Computed values

[r²SCAN] SnGeSi6O16 (C2/m): electron effective mass m* = 0.44 m_e
[GGA-PBEsol] PtPdGeSi (Pmn21): average volume per atom = 15.4 Å3/atom
[r²SCAN] Y3InN4 (Pm-3m): average volume per atom = 14.3 Å3/atom
[MACE-MPA-0 (machine-learned potential)] Ga2Pt3Pd3 (Fmmm): average volume per atom = 15.3 Å3/atom
[r²SCAN] BaNa2S2 (P-3m1): cell length a = 4.568 Å, unit-cell parameter c = 7.458 Å
[GGA-PBE] Cu2Co (I4/mmm), (001)-oriented surface, 22.5 Å slab: D(E) averaged from about 0.2 eV below to about 0.2 eV above E_F = 0.853 states/eV per atom, spin polarization near the Fermi level = -61.90 %, largest on-site spin moment = 1.647 μ_B
[LDA] ordered Sn0.5Ge0.5Se2 (C2/m), nanosheet, 3-layer slab: E_vac − E_CBM = 5.89 eV
[PBEsol+U] tetragonal perovskite barium titanium oxide: average volume per atom = 12.8 Å3/atom [experimental value: volume = 12.86 Å³/atom (diffraction)]